Computed values

LiO in P42/mmc (on the lattice of AgO) was studied in DFT (PBE), where its D(E) averaged from about 0.2 eV below to about 0.2 eV above EF equals 1.282 states/eV per atom and its average electron speed at the Fermi level equals 2.155 10⁵ m/s.
Within DFT (PBEsol), tetragonal Ca3Cu2O4Cl2 in I4/mmm (biaxial ε∥ = +0.5%, (001) plane) is found to have an E(ε) − E(0) of 0.643 meV/atom and a ⟨σ∥⟩ (tension positive) of 1.461 GPa.
KLi2AuO2 in I4mm was studied in HSE06@PBE, where its calculated bandgap energy equals 4.14 eV.
Within PW91, rock salt AlN (3 GPa) is found to have an ε∞ (isotropic average) of 5.096. When AlN (P63mc) at ambient pressure is measured, the electronic permittivity is 4.6.
Within r2SCAN meta-GGA, rhombohedral Al5P3As2 in R3m is found to have a hole effective mass (harmonic mean over directions) of 0.378 m_0.
zinc-blende SiGe in F-43m was studied in DFT (PBE) (remark: without LO-TO splitting), where its highest-frequency Γ mode without LO–TO splitting equals 397 cm^-1. In experiments on Si0.5Ge0.5 (diamond-type random alloy, Fd-3m), the highest zone-centre phonon is 490 cm⁻¹ (film, 300 K, Raman scattering).
Within DFT (PBE), tetragonal Fe4CoMnNi2 in P4/mmm is found to have a formation enthalpy of 0.07 eV atom⁻¹.
trigonal La2YLuO6 in P3m1 was studied in WC (remark: doubtful: it includes the strain energy of another functional's geometry), where its formation enthalpy equals -3.50 eV atom⁻¹.
pyrochlore Y2Hf2O7 (biaxial ε∥ = -2%, (001) plane) was studied in DFT (PBEsol), where its E(ε) − E(0) equals 12.35 meV/atom and its ⟨σ∥⟩ (tension positive) equals -7.689 GPa.
ZnCdV2O7 in C2/m (C2 order with 67% unlike pairs) was studied in WC (remark: doubtful: it includes the strain energy of another functional's geometry), where its energy relative to the C2 ordering with 100% unlike pairs equals -2.855 meV/atom.
Within PET-OMat-S (machine-learned potential), rock salt NaCl in Fm-3m is found to have a mean atomic volume of 23.1 Å^3/atom. Measurements on it find a volume of 22.43 Å³/atom (298 K, diffraction).
Within rSCAN, TiPt3Si4 in Pm is found to have a D(E) averaged from about 0.2 eV below to about 0.2 eV above EF of 0.506 states/eV per atom.